Simulation summary

CaHfN2 in I41/amd was studied in PBEsol, where its formation energy equals -1.60 eV/atom. MgZn4O5 in I-4m2 was studied in MACE-MPA-0 (machine-learned potential), where its shear modulus (Hill average) equals 43.05 GPa, its Young's modulus (Hill average) equals 116.0 GPa, its elastic constant C11 equals 204.1 GPa, its elastic constant C12 equals 67.99 GPa, its elastic constant C13 equals 111.8 GPa and its elastic constant C33 equals 151.5 GPa. zinc tin antimonide in I-42d (+1.2% isotropic strain within the (001) plane) was studied in PBEsol, where its energy relative to the unstrained cell equals 1.700 meV/atom and its mean in-plane stress, positive in tension equals 0.757 GPa. V6RhGa in Pm-3 was studied in vdW-DF3-opt1, where its formation energy equals -0.28 eV/atom. In2Al2PAs3 in P3m1 (+2.4% biaxial strain in the (10-10) plane) was studied in HSE06, where its lattice constant c equals 13.88 Å, its density equals 4.351 g/cm³, its mean distance to the nearest neighbour equals 2.496 Å, its shortest distance from Al to its first shell of neighbours equals 2.408 Å, its longest distance from Al to its first shell of neighbours equals 2.535 Å and its strain normal to the (10-10) plane equals -1.522 %. nickel monotelluride in R-3m (-1% uniaxial strain parallel to [1-100]) was studied in HSE06+D3(BJ), where its volume equals 19.1 Å³/atom. When unstrained NiTe (P63/mmc) is measured, the volume is 18.15 Å³/atom (diffraction). Pd3In2Ge in P6/mmm was studied in PBEsol, where its elastic constant C33 equals 193.9 GPa, its elastic constant C44 equals 34.72 GPa, its Poisson's ratio (Hill average) equals 0.358, its longitudinal speed of sound in a polycrystal equals 4.347 km/s, its transverse speed of sound in a polycrystal equals 2.046 km/s and its elastic Debye temperature equals 255.9 K. NbCo2Cu in P4/mmm was studied in HSE06, where its Poisson's ratio (Hill average) equals 0.293, its longitudinal speed of sound in a polycrystal equals 6.282 km/s, its transverse speed of sound in a polycrystal equals 3.399 km/s and its elastic Debye temperature equals 493.6 K. Cu3MoN4 in Pmn21 was studied in r2SCAN+rVV10, where its volume equals 11.0 Å³/atom. KBaHgSb in F-43m was studied in vdW-DF3-opt2 (remark: without LO-TO splitting), where its highest zone-center phonon equals 124 cm-1. Within HISS, CaNi4O8 in R-3m (-0.5% uniaxial strain parallel to [0001]) is found to have a computed band gap of 2.29 eV. Within r²SCAN, RaAu2Cl6 in Immm is found to have a density of states within about 0.2 eV of the Fermi level of 0.132 states/eV per atom, a shear modulus (Hill average) of 7.03 GPa, a Young's modulus (Hill average) of 19.64 GPa, a Poisson's ratio (Hill average) of 0.396, a longitudinal speed of sound in a polycrystal of 2.759 km/s and a transverse speed of sound in a polycrystal of 1.145 km/s.